DFT results

EuIr₃Si₂ in Imma, No. 74
functional: PBE
volume: 17 Å³/atom

TlCuO₂ in Cmcm, No. 63
functional: r²SCAN+rVV10
E_form: -0.7 eV/atom

Cs₄SbBr in P4/mmm, No. 123
functional: r²SCAN+rVV10
mass density: 3.63 g/cm3
decomposition energy (negative if stable): 69 meV per atom
E_coh: 2.23 eV/atom

Mn₂Au₂SnSb in P4̄m2, No. 115
functional: r2SCAN
magnetic moment per atom: 1.5 μB per atom

Cu₃InI₆ in P31m, No. 157
functional: HSE06
calculated direct gap Eg^dir: 0.43 eV

K₂Cd₂O₃ in P2₁/c, No. 14
functional: r2SCAN
mass density: 4.58 g/cm3
decomposition energy (negative if stable): 0 meV per atom
E_coh: 3.05 eV/atom

Ta₅WTe₂ in P4mm, No. 99, compare: mixture
functional: PBE
volume per atom (PBE): 21.11 Å³/atom
ΔEf (PBE): -0.145 eV/atom

Li2MnN2 in I-4
functional: r²SCAN+rVV10
magnetic moment per atom: 0.2 μB per atom

Na₂RaSiO₄ in I4̄2m, No. 121
functional: r2SCAN
mass density: 5.16 g/cm3
decomposition energy (negative if stable): 31 meV per atom
E_coh: 5.09 eV/atom

FeB₂O₄ in I4̄, No. 82
functional: r²SCAN+U
mass density: 3.94 g/cm3

La2NiPtO6 in P21/c
functional: r²SCAN+rVV10
volume: 12 Å³/atom

CsLi₂Mn₃Sn₃ in Cmmm, No. 65
functional: r2SCAN
mass density: 3.30 g/cm3
E_coh: 2.17 eV/atom
total density of states (TDOS) at EF: 0.441 per eV per atom

BaAu₂O₄ in I4₁/a, No. 88
functional: r²SCAN+rVV10
E_form: -1.3 eV/atom

BiCuSeCl2 in Pnma, compare: mixture
functional: RPBE
V0 (RPBE): 31.79 Å³/atom
energy of formation E_f at the RPBE level: -0.552 eV/atom

Li₃LaAs₂ in P3̄m1, No. 164
functional: r2SCAN
mass density: 4.45 g/cm3
decomposition energy (negative if stable): -19 meV per atom
E_coh: 3.58 eV/atom

KH2PO2 in C2/c
functional: r2SCAN
volume: 14 Å³/atom
experiment: volume = 14.32 Å³/atom (296 K, diffraction)